DFT results

* CoGe in P-3m1: r2SCAN meta-GGA calculated Eg 0.00 eV; vs expt.: CoGe (P213): band gap 0 eV (metallic, no gap)
* ordered AlP0.5As0.5 in R3m, -2.4% biaxial strain in the (11-20) plane: GGA-PBEsol a 3.888 Å, lattice parameter c 18.85 Å, ρ_calc 3.163 g/cm³, mean nearest-neighbour (NN) spacing 2.358 Å, shortest bond length from As to its first coordination sphere 2.400 Å, first-shell As bond distance (max.) 2.420 Å
* O2Si in Pccn, +3% biaxial strain in the (100) plane: optB88-vdW directional harmonic mean hole mass ⟨1/mh*⟩⁻¹ 2.529 m0, elastic strain energy 13.75 meV per atom, direction-averaged in-plane stress σip (positive for tension) 5.372 GPa
* defect chalcopyrite CdGa2Se4 in I-4: PET-OMAD-S (machine-learned potential) bulk modulus B0 36 GPa; vs expt.: bulk modulus 41.5 GPa (experimental value quoted from Grzechnik et al.)
* Pb5Se6Sn in P2/m, -0.8% biaxial strain in the (010) plane: HSE06 hybrid DFT calculated Eg 0.36 eV
* Fe3Co2Ni in P4/mmm, +3% biaxial strain in the (001) plane, other dimensions held: PET-OMat-S (machine-learned potential) elastic strain energy 22.27 meV per atom, direction-averaged in-plane stress σip (positive for tension) 9.918 GPa
* N6NbTa4V in P-6: GGA-PBEsol density of states N(E) averaged over approximately EF ± 0.4 eV 0.194 states/eV per atom
* ordered Sn0.1Si0.4Ge0.5 in I-4, +1% uniaxial strain along [100]: GFN1-xTB (tight binding) volume per atom 23.9 Å³ per atom
* τ-AlMn in P4/mmm: GGA-PBE longitudinal wave velocity of the polycrystalline aggregate 6.861 km/s, S-wave velocity of the polycrystalline material 4.023 km/s, θD from elastic constants 561.6 K
* rock-salt InN in Fm-3m, on the lattice of ZrN: AM05 Poisson's ratio νH in the Hill approximation 0.279, longitudinal wave velocity of the polycrystalline aggregate 6.654 km/s, S-wave velocity of the polycrystalline material 3.682 km/s, θD from elastic constants 536.9 K; vs expt.: unstrained InN (P63mc): Debye temperature 660 K (298 K)
* LaLuO3 in I4/mcm: HSE06 hybrid DFT calculated Eg 4.06 eV; vs expt.: LaLuO3 (perovskite, Pnma): optical gap 5.6 eV
* In6PAs5 in Cm, -4.5% biaxial strain in the (100) plane: GGA-PBEsol elastic strain energy 29.13 meV per atom, direction-averaged in-plane stress σip (positive for tension) -3.940 GPa
* ITl in Fm-3m: GGA-PBEsol Poisson's ratio νH in the Hill approximation 0.322, longitudinal wave velocity of the polycrystalline aggregate 2.039 km/s, S-wave velocity of the polycrystalline material 1.046 km/s, θD from elastic constants 101.4 K; vs expt.: ITl (Cmcm): Debye temperature 103 K (polycrystal, calorimetric, specific heat at 1.7-20 K)
* Eu6Co6P17 in I-43m: PBE+U a 10.27 Å
* CoEr2Ge2 in C2/m: GGA-PBE volume per atom 19.3 Å³ per atom
* GeNiPdSi in Pmn21, -0.8% biaxial strain in the (001) plane: GGA-PBEsol first-shell Ge bond distance (max.) 2.772 Å, out-of-plane strain ε⊥ for the (001) orientation 0.868 %